DFT results

O4TeZn [P2/c]
functional: a calculation of effective masses (r²SCAN on HSE06's structure, without spin-orbit coupling)
mean hole effective mass mh*: 2.45 m₀
electron effective mass for density of states calculations: 0.28 m₀
lightest principal electron mass: 0.25 m₀
maximum directional electron effective mass: 0.34 m₀
energy of the next band above the CBM at the same k-point, relative to the CBM: 3.24 eV
density of states effective mass of holes mdh: 2.83 m₀

S2Sn [R-3m], temperature: 600, doping: 20
functional: a constant relaxation time in r²SCAN with spin-orbit coupling
Seebeck coefficient at 600 K and an electron concentration of 10²⁰ cm⁻³ in the constant relaxation time approximation: -192 μV/K
p-type Seebeck coefficient S (CRTA, p = 10²⁰ cm⁻³, T = 600 K): 395 μV/K

AsLa2N3O4 [P-1]
functional: r²SCAN+rVV10
crystal density: 4.51 g/cm³
formation energy with respect to competing phases: 106 meV/atom

Ag2PdY2 [I4/mmm]
functional: GGA-PBEsol
fully quasi-harmonic average linear thermal expansivity at 300 K using the PBEsol functional: 16.0 ppm/°C
magnitude ratio of negative to positive mode contributions to the CTE at 300 K (PBEsol): 3 %
PBEsol-calculated average linear TEC mismatch with a 21 × 10⁻⁶ K⁻¹ target at T = 300 K: 6.6 ppm/°C

Al2ClLa2 [R-3m]
functional: r²SCAN+rVV10
volume per atom: 25.8 Å³ per atom

HfN3Y2 [Immm]
functional: r²SCAN
magnetization M: 0.00 μ_B/atom

CKNSe [R3m]
functional: r²SCAN, of the electrons alone, at long wavelengths
refractive index anisotropy (Δn): 0.329
optical refractive index: 1.671

Al4Ga2P5Si5 [R3m]
functional: PBEsol, quasi-harmonic to first order
direction-averaged linear CTE at 300 K from PBEsol: 2.2 ppm/°C
average αL (PBEsol, 300–1000 K): 3.2 ppm/°C
average Grüneisen parameter at 300 K (PBEsol): 0.32
PBEsol thermal pressure coefficient at 300 K: 0.55 MPa/K

Br2Ca3H4 [I4/mmm]
functional: HSE
computed Eg^dir: 3.97 eV

beta-CdP2
functional: r²SCAN
remark: without LO-TO splitting
highest-frequency Γ mode without LO–TO splitting: 467 cm⁻¹
lab value: highest zone-centre phonon = 465.7 cm⁻¹ (single crystal, infrared reflectance)

F6HfZn [R-3]
functional: HSE
computed energy band gap: 8.68 eV

Bi3O6Sc [R-3]
functional: r²SCAN
magnetization M: 0.00 μ_B/atom

CuIn2Se3I [P1]
functional: r²SCAN+rVV10
electron effective mass for density of states calculations: 0.16 m₀
lightest principal electron mass: 0.14 m₀
maximum directional electron effective mass: 0.22 m₀
energy of the next band above the CBM at the same k-point, relative to the CBM: 1.30 eV
density of states effective mass of holes mdh: 1.54 m₀
hole effective mass in the lightest direction: 0.36 m₀

AsRhS [Pca21]
functional: GLLB-SC
computed Eg,dir − Eg (GLLB-SC): 0.45 eV

2H β-GaSe
functional: r²SCAN+rVV10
crystal density: 5.04 g/cm³
formation energy with respect to competing phases: -90 meV/atom
cohesive energy (E_coh): 3.54 eV per atom
lab value: density = 5.03 g/cm³ (hexagonal)

CaRu4Si4Y [P4/mmm]
functional: r²SCAN
crystal density: 6.41 g/cm³
formation energy with respect to competing phases: 8 meV/atom
cohesive energy (E_coh): 5.88 eV per atom
D(EF): 0.49 per eV per atom